When GaN (F-43m) is measured, the C11 is 285 GPa (4.7 K, picosecond acoustics). When GaN (F-43m) is measured, the Young's modulus is 293 GPa (film, Berkovich nanoindentation), the C12 is 149 GPa (film, 515 nm, 295 K, surface Brillouin scattering) and the C44 is 157.7 GPa (film, 515 nm, 295 K, surface Brillouin scattering). When GaN (P63mc) is measured, the shear modulus is 118 GPa. We ran optB88-vdW on zinc-blende gallium mononitride in F-43m, cubic and found that its modulus of rigidity (Hill average) is 100.4 GPa, its Young's modulus (Voigt–Reuss–Hill average) is 251.5 GPa, its second-order elastic constant C11 is 249.4 GPa, its second-order elastic constant C12 is 129.8 GPa and its second-order elastic constant C44 is 142.0 GPa.
When Ta3SnSe6 in P63/mcm, hexagonal is calculated with MACE-MPA-0 (machine-learned potential), the modulus of rigidity (Hill average) is 31.58 GPa, the Young's modulus (Voigt–Reuss–Hill average) is 80.23 GPa, the second-order elastic constant C11 is 123.3 GPa, the second-order elastic constant C12 is 40.51 GPa, the second-order elastic constant C13 is 32.08 GPa and the second-order elastic constant C33 is 80.65 GPa.
When FeCo2Pd in C2/m is calculated with EAM (force field), the modulus of rigidity (Hill average) is 51.07 GPa, the Young's modulus (Voigt–Reuss–Hill average) is 140.1 GPa, the Hill-averaged Poisson ratio is 0.371, the longitudinal wave speed cL in a polycrystal is 5.107 km/s, the transverse sound velocity vt of the polycrystalline aggregate is 2.310 km/s and the Debye temperature ΘD from the average sound velocity is 337.3 K.
We ran MACE-MPA-0 (machine-learned potential) on IrPtAu2 in P-6m2, hexagonal and found that its modulus of rigidity (Hill average) is 41.79 GPa, its Young's modulus (Voigt–Reuss–Hill average) is 117.0 GPa, its second-order elastic constant C11 is 329.1 GPa, its second-order elastic constant C12 is 189.4 GPa, its second-order elastic constant C13 is 124.6 GPa and its second-order elastic constant C33 is 250.0 GPa.
We ran DFT-PBE on Sn2SSe in R-3m (on the lattice of Pb2SSe) and found that its modulus of rigidity (Hill average) is 25.49 GPa, its Young's modulus (Voigt–Reuss–Hill average) is 61.92 GPa, its second-order elastic constant C11 is 67.89 GPa, its second-order elastic constant C12 is 17.82 GPa, its second-order elastic constant C13 is 22.79 GPa and its second-order elastic constant C33 is 62.54 GPa.
We ran PET-MAD-S 1.6 (machine-learned potential) on GeHgTe2 in R-3m and found that its modulus of rigidity (Hill average) is 15.33 GPa, its Young's modulus (Voigt–Reuss–Hill average) is 41.66 GPa, its second-order elastic constant C11 is 78.47 GPa, its second-order elastic constant C12 is 34.85 GPa, its second-order elastic constant C13 is 34.97 GPa and its second-order elastic constant C33 is 75.78 GPa.
When BeCdHgSe3 in P3m1, trigonal is calculated with DFT-PBEsol, the modulus of rigidity (Hill average) is 17.88 GPa, the Young's modulus (Voigt–Reuss–Hill average) is 48.43 GPa, the second-order elastic constant C11 is 73.46 GPa, the second-order elastic constant C12 is 38.36 GPa and the second-order elastic constant C13 is 42.54 GPa.
Experimentally, Ge (Fd-3m) has a shear modulus of 53.82 GPa (298 K, quasi-isotropic) and a Young's modulus of 131.6 GPa (isotropic aggregate from single-crystal data). When Ge in Fm-3m is calculated with PET-OMat-S (machine-learned potential), the modulus of rigidity (Hill average) is 28.17 GPa, the Young's modulus (Voigt–Reuss–Hill average) is 75.01 GPa, the second-order elastic constant C11 is 98.39 GPa, the second-order elastic constant C12 is 62.08 GPa and the second-order elastic constant C44 is 37.81 GPa.